Calculated properties

formula, symmetry, theory, remark, result, expt.
alpha-ZrSi, Pnma, revPBE, -, unit-cell edge length a 7.044 Å; cell parameter along the b axis 3.818 Å; lattice constant c 5.344 Å, "a = 6.993, b = 3.784, c = 5.3 Å (powder, Debye-Scherrer XRD, on the paper's own axes)"
ClNa, -, HSE06, -, unit-cell edge length a 5.657 Å, a = 5.64 Å (cubic)
matlockite-type BaClF, "P4/nmm, no. 129", rVV10, -, unit-cell edge length a 4.398 Å; lattice constant c 7.264 Å, "a = 4.416, c = 7.248 Å (diffraction)"
L12 FeNi3, -, HSE06+D3, -, unit-cell edge length a 3.510 Å, a = 3.545 Å (295 K)
ClTl, "Pm-3m, no. 221", PBE+D3, D3 may have made this false, unit-cell edge length a 3.917 Å, "a = 3.834 Å (CsCl type, 298 K)"
BaO5Si2, "Pnma, no. 62", LDA, -, unit-cell edge length a 13.305 Å; cell parameter along the b axis 7.592 Å; lattice constant c 4.553 Å, "a = 13.512, b = 7.69, c = 4.634 Å (diffraction, on the paper's own axes)"
Al2Fe3O12Si3, "Ia-3d, no. 230", LDA, -, unit-cell edge length a 11.355 Å, a = 11.526 Å (almandine)
orthorhombic perovskite InLaO3, -, revTPSS, -, unit-cell edge length a 5.974 Å; cell parameter along the b axis 8.251 Å; lattice constant c 5.730 Å, "a = 5.941, b = 8.219, c = 5.725 Å (orthorhombic perovskite, single crystal, Pnma setting, on the paper's own axes)"
natisite-type GeLi2O5Ti, -, PBEsol, -, unit-cell edge length a 6.604 Å; lattice constant c 4.427 Å, "a = 6.611, c = 4.437 Å (X-ray powder diffraction)"
C14 HfAl2, P63/mmc, optB88-vdW, -, unit-cell edge length a 5.240 Å; lattice constant c 8.691 Å, "a = 5.23, c = 8.651 Å (Zn2Mg type)"
alpha-SeSn, "Pnma, no. 62", PBE0, -, unit-cell edge length a 11.681 Å; cell parameter along the b axis 4.134 Å; lattice constant c 4.635 Å, "a = 11.515, b = 4.159, c = 4.451 Å (on the paper's own axes)"
β-K2SO4-type Ba2O4Si, -, r2SCAN0, -, unit-cell edge length a 7.487 Å; cell parameter along the b axis 5.777 Å; lattice constant c 10.213 Å, "a = 7.507, b = 5.811, c = 10.22 Å (powder XRD, on the paper's own axes)"
La3Ni, "Pnma, no. 62", r2SCAN0, -, unit-cell edge length a 7.179 Å; cell parameter along the b axis 10.559 Å; lattice constant c 6.783 Å, -
delafossite CuGaO2, -, vdW-DF2, -, unit-cell edge length a 3.092 Å; lattice constant c 17.594 Å, "a = 2.97, c = 17.17 Å (3-layer polytype, powder)"
DyNiSb, F-43m, r2SCANh, -, unit-cell edge length a 6.296 Å, a = 6.298 Å (MgAgAs type (half-Heusler))
MgCu2-type Al2Ca, -, optB86b-vdW, -, unit-cell edge length a 7.960 Å, a = 8.035 Å (MgCu2 type)
Na2O2, P-62m, optB88-vdW, -, unit-cell edge length a 6.200 Å; lattice constant c 4.464 Å, "a = 6.208, c = 4.46 Å (diffraction)"
FeB-type SiTi, "Pnma, no. 62", rVV10, -, unit-cell edge length a 6.553 Å; cell parameter along the b axis 3.650 Å; lattice constant c 5.011 Å, "a = 6.55, b = 3.64, c = 4.99 Å (published cell of synthetic SiTi, on the paper's own axes)"
beta-RuP4, P-1, r2SCAN0, -, unit-cell edge length a 4.700 Å; cell parameter along the b axis 7.126 Å; lattice constant c 7.495 Å; interaxial angle alpha 111.12 °; angle β between lattice vectors a and c 90.38 °; γ 100.45 °, "a = 4.713 Å (diffraction, on the paper's own axes)"
orthorhombic GeS2, "Fdd2, no. 43", r²SCAN, -, unit-cell edge length a 11.692 Å; cell parameter along the b axis 22.731 Å, "a = 11.66, b = 22.34, c = 6.86 Å (diffraction, on the paper's own axes)"
BiCuOSe, "P4/nmm, no. 129", PBE, -, unit-cell edge length a 3.952 Å; lattice constant c 9.112 Å, "a = 3.927, c = 8.929 Å (ZrCuSiAs type)"
spinel Cr2MnS4, "Fd-3m, no. 227", AM05, -, unit-cell edge length a 9.876 Å, a = 10.11 Å (spinel)
C15 HfMo2, -, rVV10, -, unit-cell edge length a 7.620 Å, "a = 7.555 Å (η, MgCu2 type)"
LaPt, "Cmcm, no. 63", PBEsol, -, unit-cell edge length a 3.937 Å; cell parameter along the b axis 10.983 Å; lattice constant c 4.499 Å, "a = 3.974, b = 11.037, c = 4.558 Å (on the paper's own axes)"